First-principles data

Task: estimate the hybrid DFT (HSE06) result for Co₆Ru [R-3].
Answer: calculated E_gap 0.0 eV

Task: estimate the DFT-PBEsol result for a (110) slab of ZnPd₂Fe [P4/mmm] (5.9 Å slab).
Answer: calculated E_gap 0.0 eV

Task: estimate the DFT-PBEsol result for a (100) film of TaWO4 (about 8 Å thick ({001} on the underlying tetragonal axes), with Mo for the outermost Ta).
Answer: calculated E_gap 0.0 eV

Task: estimate the HSE06+D3(BJ) result for InAlS3 [Cmc21].
Answer: calculated E_gap 3.0 eV

Q: What does HLE16 give for 16H polytype of CdI2 [P63mc]?
A: The calculated E_gap is 3.2 eV.
Measurements on CdI2 (phase not stated) find a band gap of 3.5 eV.

Task: estimate the HSE12s result for GaAlLiSc₂ [Pmc2₁].
Answer: calculated E_gap 0.0 eV

Q: What does DFT-PBEsol give for a (110) slab of Ag₅ZrSc₄ [P4/mmm] (4.7 Å slab)?
A: The calculated E_gap is 0.0 eV.

Task: estimate the HSEsol result for ordered Cd₀.₅Mg₀.₃₇₅Zn₀.₁₂₅O [P1].
Answer: calculated E_gap 2.1 eV

Q: What does hybrid DFT (HSE06) give for a (110) thin film of CuRuYLa (around 7 angstroms thick, outermost copper swapped out for nickel)?
A: The calculated E_gap is 0.0 eV.

Q: What does N12-SX give for a (010) slab of ordered In₀.₂₅Al₀.₇₅P₀.₇₅As₀.₂₅ [Cm] (6.0 Å slab)?
A: The calculated E_gap is 1.1 eV.

Q: What does DFT (r2SCAN) give for a (001) slab of B20 GaPd (7.3 Å slab)?
A: The calculated E_gap is 0.0 eV.

Task: estimate the hybrid DFT (HSE06) result for YBO₂Se [Cmc2₁].
Answer: calculated E_gap 3.4 eV
In the lab, it shows a band gap of 3.45 eV (optical).

Task: estimate the r2SCAN+rVV10 result for GeBi₂S₄ [R-3m].
Answer: calculated E_gap 0.9 eV

Task: estimate the hybrid DFT (HSE06) result for CdBe2HgTe4 [I-42m].
Answer: calculated E_gap 1.7 eV

Task: estimate the HSE12s result for a (010) slab of RhHfAs [Pnma] (7.8 Å slab).
Answer: calculated E_gap 0.0 eV

Q: What does hybrid DFT (HSE06) give for a (10-11) slab of barium metatantalate (BaTa₂O₆) [P-31m] (10.7 Å slab)?
A: The calculated E_gap is 5.9 eV.
Experimentally, bulk BaTa2O6 (orthorhombic) has a band gap of 4.1 eV.

Q: What does hybrid DFT (HSE06) give for the (010) surface of Cd3Se2Te [Cc] (3.8 Å film)?
A: The calculated E_gap is 2.5 eV.

Task: estimate the HSE12s result for the (010) surface of SrSnS2 [P21/m] (10.4 Å film).
Answer: calculated E_gap 0.9 eV

Q: What does DFT (r2SCAN) give for a (001) slab of Cu₅CoTi₆ [C2/m] (18.9 Å slab)?
A: The calculated E_gap is 0.0 eV.

Q: What does DFT-PBEsol give for a (110) slab of Al₅AgCo₄ [P4/mmm] (6.0 Å slab)?
A: The calculated E_gap is 0.0 eV.

Q: What does HSE06+D3 give for a freestanding sheet of ordered HfS₁.₅Se₀.₅ [P-3m1] (1-layer)?
A: The calculated E_gap is 1.7 eV.

Q: What does hybrid DFT (HSE06) give for a (111) slab of cadmium oxide (CdO) [Pm-3n] (3.6 Å slab)?
A: The calculated E_gap is 2.9 eV.
As measured, bulk CdO (Fm-3m) has an optical gap of 2.5 eV (direct).

Task: estimate the r2SCAN+D4 result for ZnCaAsCl [R-3m].
Answer: calculated E_gap 1.3 eV

Q: What does mBEEF give for Cu₂TeCl₆ [R-3]?
A: The calculated E_gap is 1.8 eV.